Simulation summary

tetragonal diplatinum silicide (Pt2Si) in I4/mmm (-1.5% (001) biaxial strain) was studied in PET-MAD-S 1.6 (machine-learned potential) (remark: without LO-TO splitting), where its highest-frequency Γ mode without LO–TO splitting equals 326 cm-1.
Within vdW-DF-cx, hexagonal lead sulphide (PbS) in P63/mmc is found to have an atomic volume of 31.7 Å3/atom. When PbS (Fm-3m) is measured, the volume is 26.15 Å³/atom (diffraction).
beta-tellurium(VI) oxide was studied in HSE06, where its computed E_gap equals 2.82 eV. In experiments on it, the band gap is 3.25 eV (VF3-type rhombohedral (phase I, beta-TeO3), powder).
Within r2SCAN, tetragonal SrMoSe4 in I41/a is found to have a heat of formation of -0.93 eV per atom.